DFT results

Within rev-vdW-DF2, rhombohedral Si2O3H2 (R-3) (uniaxial strain ∥ [0001]: +2.4%) is found to have a cell volume per atom of 12.6 A^3/atom. Measurements on unstrained Si2O3H2 (R-3) find a volume of 12.79 Å³/atom (100 K, diffraction).
fluorite-type CoSi2 (Fm-3m) (+0.8% biaxial strain in the (001) plane) was studied in MACE-MPA-0 (machine-learned potential), where its cell volume per atom equals 13.0 A^3/atom. Experiment gives unstrained CoSi2 (Fm-3m) a volume of 12.87 Å³/atom (diffraction).
Within PBE, HfNbN2 (C2/m) is found to have a cell volume per atom of 11.2 A^3/atom.
Within PBEsol, tetragonal manganese cadmium sulfide (MnCd2S3) (I-4m2) is found to have a cell volume per atom of 22.9 A^3/atom.
Within PBE, Sn2Ge2SeTe3 (Cm) (-1.6% uniaxial strain along [001]) is found to have a cell volume per atom of 29.4 A^3/atom.
hexagonal LaAuIn intermetallic (P-62m) was studied in PET-OMat-S (machine-learned potential), where its cell volume per atom equals 25.9 A^3/atom. Measurements on it find a volume of 24.79 Å³/atom (diffraction).
rhombohedral B2NP (R3m) (uniaxial strain ∥ [0001]: +2.4%) was studied in rev-vdW-DF2, where its cell volume per atom equals 9.0 A^3/atom.
WMoN2 (Pmc21) (-0.8% biaxial strain in the (010) plane) was studied in PET-MAD-S 1.6 (machine-learned potential), where its cell volume per atom equals 10.0 A^3/atom.
monoclinic Ge4SSe2Te (Pm) (uniaxial strain ∥ [100]: -0.75%) was studied in rev-vdW-DF2, where its cell volume per atom equals 24.2 A^3/atom.
Within rev-vdW-DF2, GeSn2C2 (R3m) is found to have a cell volume per atom of 17.4 A^3/atom.
Within PBE, orthorhombic CaH2 is found to have a cell volume per atom of 11.9 A^3/atom. Measurements on it find a volume of 11.98 Å³/atom (diffraction).
Within r2SCAN, rhombohedral magnesium zinc selenide (MgZnSe2) (R3m) is found to have a cell volume per atom of 24.5 A^3/atom.